Crystal & Symmetry & Case & Functional & Remark & Result & experiment \\
\hline
monoclinic InGa$_{3}$Al$_{2}$N$_{6}$ (indium gallium aluminum nitride) & Cm, #8 & uniaxial ε_[010] = +2%, ε$_{⊥}$ = 0 & DFT-PBEsol & - & calculated minimum direct energy gap 1.725 eV & - \\
LaLuAl2O6 & I-42m & - & revPBE & - & calculated minimum direct energy gap 3.933 eV & - \\
tetragonal strontium gallium tantalate (Sr$_{2}$GaTaO$_{6}$) & I4/m, #87 & +1% (001) biaxial strain & mBJ & - & calculated minimum direct energy gap 5.205 eV & - \\
w-boron nitride & P6$_{3}$mc, #186 & - & r2SCANh & - & calculated minimum direct energy gap 9.711 eV & BN (hexagonal (layered), P63/mmc): smallest direct gap 6.42 eV (film, 300 K, photocurrent excitation spectroscopy) \\
fluorite CdF2 & Fm-3m & - & PBE0 & - & calculated minimum direct energy gap 6.354 eV & smallest direct gap 8.4 eV \\
rhombohedral Li$_{2}$VNbO$_{6}$ (lithium vanadium niobium oxide) & R-3, #148 & with the lattice vectors of Li$_{2}$TaNbO$_{6}$ & DFT-PBEsol & doubtful: a control may not isolate what it is meant to, or may not be quite as described & calculated minimum direct energy gap 1.308 eV & - \\
GeSn2N4 & I-42d & at 16 GPa & DFT (LDA) & - & calculated minimum direct energy gap 1.685 eV & - \\
In2SeS & - & sheet & DFT-PBE & - & calculated minimum direct energy gap 1.559 eV & - \\
orthorhombic ordered Hf$_{0.5}$Zr$_{0.5}$GeO$_{4}$ & C222, #21 & - & hybrid DFT (HSE06) & - & calculated minimum direct energy gap 4.784 eV & - \\
trigonal sulfur (S) & P3$_{2}$21, #154 & - & GW (G₀W₀@PBE) & - & calculated minimum direct energy gap 3.625 eV & - \\
B6N5P & Cm & -1.2% biaxial strain in the (001) plane & HSE06@PBE & - & calculated minimum direct energy gap 3.036 eV & - \\
cubic AuInCr$_{4}$S$_{8}$ (gold indium chromium sulfide) & F-43m, #216 & AFM, alternating (001) planes & hybrid DFT (HSE06) & - & calculated minimum direct energy gap 1.508 eV; largest on-site spin moment 2.716 μB & - \\